LaRuCoSi2 in I-4m2 by PBEsol -> lowest Γ-point phonon frequency excluding acoustic modes (imaginary reported as negative) 138.8 cm-1
MgGa2Se4 (magnesium gallium selenide) in P-42m, on the lattice of MgIn2Se4 by TPSSh -> theoretical lowest direct bandgap 1.565 eV; vs experimental value: unstrained MgGa2Se4 (defect chalcopyrite-like, tetragonal, I-4): band gap 2.96 eV (powder, 300 K, UV-Vis-NIR diffuse reflectance)
Ti3SbTe6 in R-3, on the lattice of Ti3VTe6 by r2SCAN+rVV10 -> N(E) within ~0.2 eV of EF 0.684 states/eV per atom
hafnium ruthenium carbide HfRu3C in Pm-3m, +0.8% biaxial strain in the (110) plane by PBEsol -> average volume per atom 13 Å^3/atom
NiRu in Pm-3m, on the lattice of NiCu by r2SCAN -> N(E) within ~0.2 eV of EF 0.918 states/eV per atom, ⟨vF⟩ 5.158 10⁵ m/s, elastic constant C11 407.3 GPa, elastic constant C12 451.1 GPa, elastic constant C44 285.2 GPa, largest atomic spin magnetic moment 0.000 μ_B
TaNbRh6 intermetallic in P4/mmm, -4.5% biaxial strain in the (001) plane by MS1 -> spectral reflectance at 589 nm 61.16 %, extinction coefficient k at 589 nm 3.862, real refractive index (193 nm) 0.900, extinction coefficient k at 193 nm 2.641
cesium rubidium oxide CsRbO2 in C2/c, on the lattice of CsKO2 by r2SCAN -> average electron effective mass 0.99 m₀
ReNi4Pd2Zn intermetallic in P-4m2 by HSE06 -> N(E) within ~0.2 eV of EF 0.379 states/eV per atom
titanium zirconium nickel silicide TiZrNiSi3 in Amm2 by PBEsol -> E_form -0.6 eV atom⁻¹
InB3NP3 in Pm, at 12 GPa by PBEsol -> spectral reflectance at 589 nm 48.52 %, real refractive index (193 nm) 1.786, extinction coefficient k at 193 nm 2.483
Ru3Co3Ni in I4mm by MACE-MPA-0 (machine-learned potential) -> average volume per atom 12 Å^3/atom
MoAlOF2 in P4/mmm, on the lattice of MoInOF2 by PBEsol (remark: doubtful) -> largest atomic spin magnetic moment 0.299 μ_B
Ir3Rh3Pt2Al8 intermetallic in C2/m by HSE06 (remark: doubtful: it includes the strain energy of another functional's geometry) -> E_form -1.2 eV atom⁻¹
BaScAgSe3 in P21/m, +0.8% biaxial strain in the (001) plane by HSE06 -> theoretical E_gap 1.5 eV
V3Mo3Sn2 intermetallic in R-3 by SevenNet-l3i5 (machine-learned potential) -> E_form -0.1 eV atom⁻¹
Ga8Te5Se3 in Pm, Pm order with 53% unlike pairs by PET-OMat-S+D3(BJ) (machine-learned potential) -> configurational energy relative to the ordered Pm structure containing 36% unlike pairs -7.279 meV per atom